Experiment gives SnI4 (Pa-3) an optical gap of 2.6 eV (film, UV-vis absorption).
Task: estimate the HSE06 result for SnI4 (space group P-43m, no. 215).
Answer: theoretical energy band gap 1.68 eV